{"formula": "Ir7NiSnGe3", "sg": "Cm, No. 8", "xc": "DFT-PBEsol", "volume per atom [Å3/atom]": 14.4}
{"formula": "Mn2FeCo5Ni12", "sg": "Pm, No. 6", "xc": "MEAM (force field)", "volume per atom [Å3/atom]": 11.2}
{"formula": "Mg3TaPd4", "sg": "P4/mmm, No. 123", "xc": "DFT-PBEsol", "volume per atom [Å3/atom]": 15.5}
{"formula": "HfZr2Sc3CoBi2", "sg": "Amm2, No. 38", "xc": "DFT-HSE06", "volume per atom [Å3/atom]": 21.9}
{"formula": "K2CN2", "sg": "C2/m, No. 12", "xc": "DFT-PBEsol", "volume per atom [Å3/atom]": 17.6}
{"formula": "CoPt3Al4", "sg": "R3", "xc": "r²SCAN+rVV10", "volume per atom [Å3/atom]": 13.8}
{"formula": "SnPtS3Se", "sg": "Cm", "xc": "rVV10", "volume per atom [Å3/atom]": 22.4}
{"formula": "TiNb3S8", "sg": "P-3m1, No. 164", "xc": "r²SCAN+D3(BJ)", "volume per atom [Å3/atom]": 19.2}
{"formula": "Ir2Co3Ag", "sg": "P3m1, No. 156", "xc": "DFT-PBEsol", "volume per atom [Å3/atom]": 12.9}
{"formula": "Al6N5P", "sg": "R3", "xc": "DFT-HSE06", "volume per atom [Å3/atom]": 11.7}
{"formula": "CsRbGd2Se4", "sg": "P2/m, No. 10", "xc": "HISS", "volume per atom [Å3/atom]": 32.3}
{"formula": "LiTiPtAl", "sg": "P4/nmm, No. 129", "xc": "DFT-r2SCAN", "volume per atom [Å3/atom]": 15.0}
{"formula": "SiTe", "sg": "Cmc21", "xc": "DFT (LDA)", "volume per atom [Å3/atom]": 26.7}
{"formula": "SrCuO6I", "sg": "P312, No. 149", "xc": "SevenNet-l3i5 (machine-learned potential)", "volume per atom [Å3/atom]": 14.2}
{"formula": "Zr2GaC", "sg": "R-3m, No. 166", "xc": "DFT-PBEsol", "volume per atom [Å3/atom]": 16.5}
{"formula": "3R beta-CuCNS", "xc": "DFT-HSE06", "volume per atom [Å3/atom]": 17.9, "lab value": "CuCNS (Pbca): volume 16.53 Å³/atom (diffraction)"}
{"formula": "In4TeSe2S", "sg": "P2/m, No. 10", "xc": "r²SCAN+D3(BJ)", "volume per atom [Å3/atom]": 30.4}
{"formula": "LaAs2", "sg": "P21/c, No. 14", "xc": "DFT-HSE06", "volume per atom [Å3/atom]": 25.1, "lab value": "LaAs2 (Cc): volume 24.90 Å³/atom (295 K, diffraction)"}
{"formula": "BaCrS2", "sg": "P4/nmm", "xc": "DFT-PBEsol", "volume per atom [Å3/atom]": 22.9}
{"formula": "Na2Li2ZrO4", "sg": "C2/m", "xc": "MACE-MPA-0+D3(BJ) (machine-learned potential)", "volume per atom [Å3/atom]": 12.1}
{"formula": "YCuSe2", "sg": "P3m1, No. 156", "xc": "MACE-MPA-0 (machine-learned potential)", "volume per atom [Å3/atom]": 23.7}
{"formula": "HfTi2Si2", "sg": "P4/mbm, No. 127", "xc": "MACE-MPA-0 (machine-learned potential)", "volume per atom [Å3/atom]": 16.1}
{"formula": "Mg4SeSTe2", "sg": "I-4", "xc": "DFT-r2SCAN", "volume per atom [Å3/atom]": 28.6}
{"formula": "Na4Cd4P2BiSb", "sg": "Pm, No. 6", "xc": "DFT-PBEsol", "volume per atom [Å3/atom]": 24.7}